Sc4Ir2Ga3 (P-3m1, trigonal); PBE; cell volume per atom: 19 Å3/atom
NaLaRuH6 (F-43m, cubic); r2SCAN; cell volume per atom: 11 Å3/atom
Cu2SnBr6 (P-1, triclinic); r²SCAN+rVV10; cell volume per atom: 27 Å3/atom
ScTiGa (P63/mmc, hexagonal); PBE; cell volume per atom: 18 Å3/atom
NaPd4P2 (R-3m); r²SCAN+rVV10; cell volume per atom: 16 Å3/atom
HoNi2Ge2 (I4/mmm, tetragonal); r2SCAN; cell volume per atom: 16 Å3/atom
ordered USe0.5S0.5 (R-3m, rhombohedral); r2SCAN; cell volume per atom: 24 Å3/atom
Rb2GeH6 (Fm-3m); r2SCAN; cell volume per atom: 15 Å3/atom
Ca2MnOsO6 (P21/c, monoclinic); r2SCAN; cell volume per atom: 11 Å3/atom
NaLi2AsO4 (Pmn21, orthorhombic); r2SCAN; cell volume per atom: 11 Å3/atom
UIrGa5 (P4/mmm, tetragonal); PBE; cell volume per atom: 18 Å3/atom [experimental value: volume = 17.96 Å³/atom (diffraction)]
Li2Si2O5 (C2, monoclinic); r2SCAN; cell volume per atom: 12 Å3/atom [experimental value: Li2Si2O5 (Ccc2): volume = 11.23 Å³/atom (293 K, diffraction)]
wurtsalt ZnZrN2; HSE06; cell volume per atom: 12 Å3/atom
Rb2Se (P-62m, hexagonal); r²SCAN+rVV10; cell volume per atom: 38 Å3/atom [experimental value: Rb2Se (Fm-3m): volume = 42.97 Å³/atom (diffraction)]
ThCr2Si2-type LaCo2Si2 (I4/mmm, tetragonal); r2SCAN; cell volume per atom: 16 Å3/atom [experimental value: volume = 16.27 Å³/atom (diffraction)]
MgPtAl (F-43m); r2SCAN; cell volume per atom: 18 Å3/atom
ordered ZnTe0.25S0.75 (I-42m, tetragonal); r²SCAN+rVV10; cell volume per atom: 21 Å3/atom
C2H11P2O2N (Cm, monoclinic); r²SCAN+D4; cell volume per atom: 10 Å3/atom
Cs2ScInBr6 (Fm-3m, cubic); r²SCAN+rVV10; cell volume per atom: 37 Å3/atom
GdCr2GaGe (I4mm, tetragonal); r2SCAN; cell volume per atom: 19 Å3/atom
Sr2AsI (R-3m, rhombohedral); r2SCAN; cell volume per atom: 36 Å3/atom
NaTl2InSe4 (I422, tetragonal); r2SCAN; cell volume per atom: 27 Å3/atom
SiOCl2 (P-1, triclinic); r²SCAN+rVV10; cell volume per atom: 22 Å3/atom
ScCrI6 (R3); r²SCAN+rVV10; cell volume per atom: 36 Å3/atom